Computed values

[PET-OMAD-S (machine-learned potential)] ordered Al0.25Ga0.75As (Cc): energy relative to the Cm ordering with 42% unlike pairs = -0.017 meV atom⁻¹
[r²SCAN] caesium hexachlorogermanate (Fm-3m) (remark: doubtful): harmonic mean of the directional hole effective masses = 2.089 m_0
[PBEsol] In2Ga2S3Se (Pm) (remark: doubtful: it includes the strain energy of another functional's geometry): ΔE_f = -0.51 eV/atom
[PET-MAD-S 1.6 (machine-learned potential)] ordered Sn0.2Si0.8C (R3m): lowest zone-center optical phonon frequency (negative if imaginary) = 102.5 cm-1
[PBEsol] tetragonal lithium indate, +2.4% biaxial strain in the (001) plane (remark: without LO-TO splitting): top zone-centre optical mode = 502 cm-1
[PBE+D3(BJ)] V2Mo2O11 (R-3m): ΔE_f = -2.00 eV/atom
[MACE-MPA-0 (machine-learned potential)] Sn2Ge3Si3 (Cm): bulk elastic modulus = 65 GPa
[LDA] CrNiAs (P-62m): maximum atom-resolved spin moment = 2.985 μB; vs lab value: ordered moment 1.25 μB (powder, for Cr, neutron diffraction)
[LDA] NiAs-type SnCu (P63/mmc), -3% uniaxial strain along [0001] (remark: doubtful): energy difference ΔE with respect to the unstrained lattice = 8.017 meV atom⁻¹
[MACE-MPA-0 (machine-learned potential)] Na2BiSbO6 (R3), +2% biaxial strain in the (0001) plane: energy difference ΔE with respect to the unstrained lattice = 7.893 meV atom⁻¹, average of the two in-plane principal stresses (tension taken as positive) = 4.317 GPa
[PBEsol] HfV (P-6m2): total magnetic moment per atom = 0.55 Bohr magnetons per atom
[PBEsol] SrAl2ZrO6 (R32), at 16 GPa: ΔV/V = -7.053 %
[PBEsol] ditantalum pentoxide (Cmmm): ΔE_f = -2.90 eV/atom; vs lab value: Ta2O5 (phase not stated): formation enthalpy -2090 kJ/mol, or -3.09 eV/atom (298 K)
[PBEsol] SrCd4S5 (R-3m), at 6 GPa: ΔV/V = -6.491 %
[PET-OMat-S+D3(BJ) (machine-learned potential)] indium(II) sulfide (C2/m): bulk elastic modulus = 37 GPa
[PBE] B4PN3 (P-43m): harmonic mean of the directional hole effective masses = 0.424 m_0, G_H = 261.2 GPa, aggregate Young's modulus Y (VRH) = 596.6 GPa, elastic stiffness constant C11 = 566.2 GPa, elastic stiffness constant C12 = 133.4 GPa
[r²SCAN] Cd3SSe2 (P-3m1) (remark: doubtful: the gap is so narrow that the bands may be crossed or inverted): calculated E_g = 0.14 eV
[PBE] SnSe2, sheet, +2.4% uniaxial strain in its plane, at right angles to a shortest lattice vector, other dimensions held: EA = 5.37 eV
[vdW-DF-C09] CuCoPtNi (Pmmm): total density of states (TDOS) at E_F = 1.390 states/eV per atom, Fermi velocity averaged over the Fermi surface = 2.529 10⁵ m/s, spin polarization near the Fermi level = -62.77 %, maximum atom-resolved spin moment = 1.637 μB
[PET-MAD-S 1.6+D3(BJ) (machine-learned potential)] H4ScNF4 (I4/mcm): ΔE_f = -2.25 eV/atom; vs lab value: H4ScNF4 (phase not stated): formation enthalpy -2163 kJ/mol (298 K)
[PET-OMat-S (machine-learned potential)] Pb2TiMnO6 (P4/mmm): V/N = 12.2 A^3/atom
[PBEsol] Ti3VO6 (Pm), -1% uniaxial strain along [010]: distance from O to its farthest first-shell neighbor = 2.148 angstrom, mean lateral strain ε_lat = 0.252 %
[PET-OMat-S (machine-learned potential)] FeCo2Si6 (P-3m1), -1% uniaxial strain along [0001]: V/N = 12.9 A^3/atom
[PBE] TiHfCSi (R3m), at 6 GPa: DOS within ~0.2 eV of E_F = 0.379 states/eV per atom, Fermi velocity averaged over the Fermi surface = 5.022 10⁵ m/s
[PBEsol] ordered Hf0.5Zr0.5O2 (Pc), -1% biaxial strain in the (100) plane: V/N = 11.4 A^3/atom
[revTPSS] LaYLu2O6 (Pm), +2% uniaxial strain along [100]: harmonic mean of the directional hole effective masses = 0.967 m_0, energy difference ΔE with respect to the unstrained lattice = -2.953 meV atom⁻¹, longitudinal stress in uniaxial tension (+) or compression (−) = 2.558 GPa
[PBEsol] PtAu (P-6m2), +1% uniaxial strain along [0001]: DOS within ~0.2 eV of E_F = 0.503 states/eV per atom, Fermi velocity averaged over the Fermi surface = 7.346 10⁵ m/s, energy difference ΔE with respect to the unstrained lattice = 1.214 meV atom⁻¹, longitudinal stress in uniaxial tension (+) or compression (−) = 2.100 GPa
[vdW-DF] HfTiPtSe6 (P3m1): DOS within ~0.2 eV of E_F = 0.193 states/eV per atom
[PET-OMAD-S (machine-learned potential)] Y2AlBN4 (Cm) (remark: without LO-TO splitting): top zone-centre optical mode = 1125 cm-1
[PBE+D3(BJ)] Zr2Pt3Se10 (P-3m1): DOS within ~0.4 eV of E_F = 0.200 states/eV per atom
[LDA] AuCuSn2 (R-3), +2% biaxial strain in the (0001) plane, other dimensions held: mean nearest-neighbor separation = 2.618 angstrom, shortest Sn–neighbor distance in the first coordination shell = 2.654 angstrom, distance from Sn to its farthest first-shell neighbor = 2.930 angstrom
[PBE] TaNb2N3 (Immm): DOS within ~0.2 eV of E_F = 0.483 states/eV per atom